DFT results

orthorhombic cerium monosilicide (Pnma, no. 62) | r2SCAN | cell volume per atom 24.4 Å3/atom [experiment: volume 24.42 Å³/atom (diffraction)]
orthorhombic Al₃CuRu₂ (Cmmm, no. 65) | r2SCAN | minimum ruthenium–aluminum bond distance d_min 2.50 angstrom | minimum copper–aluminum bond distance d_min 2.57 angstrom
ε-Al₈Fe₅ | r2SCAN | K_0 133 GPa
tetragonal Al₄Ga₃PdCa₂ (P4̄m2, no. 115) | r2SCAN | mean atoms-in-molecules (AIM) basin volume for Ca 14.4 Å³ | mean atoms-in-molecules (AIM) basin volume for Pd 27.8 Å³ | mean atoms-in-molecules (AIM) basin volume for Ga 29.5 Å³ | mean atoms-in-molecules (AIM) basin volume for Al 12.4 Å³